Computed values

formula & symmetry & case & functional & remark & result & experiment \\
\hline
trigonal BaCaZn$_{2}$In$_{2}$ intermetallic & P$\bar{3}$m1, #164 & - & DFT-PBEsol & - & compression modulus 42 GPa & - \\
tetragonal YNbGa intermetallic & P4/nmm, #129 & at the lattice parameters of YNbSi & DFT-PBEsol & - & ρ$_{ab}$ (phonon-limited, 300 K) 27.63 uOhm cm; phonon-limited resistivity along the c axis at 300 K 75.10 uOhm cm; electron-phonon coupling strength λ 0.407; electron mean free path at 300 K 4.768 nm & - \\
Nb3Te & Pm-3n & - & r2SCAN-L & - & ΔE$_{f}$ -0.17 eV per atom & - \\
tetragonal WCu$_{2}$ intermetallic & I4/mmm, #139 & at the lattice parameters of TaCu$_{2}$ & BEEF-vdW & - & lowest optical phonon frequency at Γ (imaginary shown as negative) 126.3 1/cm & - \\
cubic Ti$_{3}$In intermetallic & Pm$\bar{3}$n, #223 & - & DFT-PBEsol & - & volume per atom 17.4 Å³/atom & - \\
β-Cu2HgI4 & I-42m & - & rMS-RPBEl & - & volume per atom 35.6 Å³/atom & volume 32.45 Å³/atom (diffraction) \\
TaPdSi & Pnma & - & DFT-PBEsol & - & near-Fermi-level density of states (DOS, window half-width ≈ 0.4 eV) 0.520 states/eV per atom; arithmetic mean of the Voigt and Reuss shear moduli 89.63 GPa; polycrystalline Young's modulus (Hill) 237.3 GPa; polycrystalline Poisson's ratio ν (Hill average) 0.324; v$_{L}$ (polycrystal) 5.388 km s⁻¹; polycrystalline transverse sound velocity 2.752 km s⁻¹ & - \\
rhombohedral Sn$_{2}$Cd$_{3}$SSe$_{4}$ & R3m, #160 & - & DFT-r2SCAN & - & lowest optical phonon frequency at Γ (imaginary shown as negative) 31.26 1/cm & - \\
monoclinic SnSeS$_{4}$ & P2/m, #10 & external pressure of 8 GPa & DFT (LDA) & - & volume per atom 18.2 Å³/atom & - \\
trigonal lead mercury zinc sulfide Pb$_{2}$HgZnS$_{4}$ & P3m1, #156 & at the lattice parameters of Cd$_{2}$HgZnS$_{4}$ & DFT-PBEsol & without LO-TO splitting & highest Γ-point phonon frequency 358 1/cm & - \\
Fr2PdPtH4 & Amm2 & - & r2SCAN-L & - & volume per atom 23.0 Å³/atom & - \\
Cs2MoOCl5 & I4mm & - & PBEsol+U & - & calculated energy band gap 2.42 eV & - \\
RbLiCl2 & P4/nmm & +2.4% uniaxial strain along [001] & DFT-r2SCAN & - & static dielectric constant ε$_{0}$ 7.2 & - \\
orthorhombic AlGaSbBi & I2$_{1}$2$_{1}$2$_{1}$, #24 & - & MACE-MPA-0 (machine-learned potential) & - & compression modulus 48 GPa & - \\
hexagonal potassium oxide KO & P$\bar{6}$2m, #189 & - & DFT-r2SCAN & without LO-TO splitting & highest Γ-point phonon frequency 856 1/cm & KO (Cmce): highest zone-centre phonon 762 cm⁻¹ (powder, Raman) \\
hexagonal Sr$_{2}$PdAl$_{2}$Ga intermetallic & P$\bar{6}$m2, #187 & - & DFT (LDA) & - & ΔE$_{f}$ -0.48 eV per atom & - \\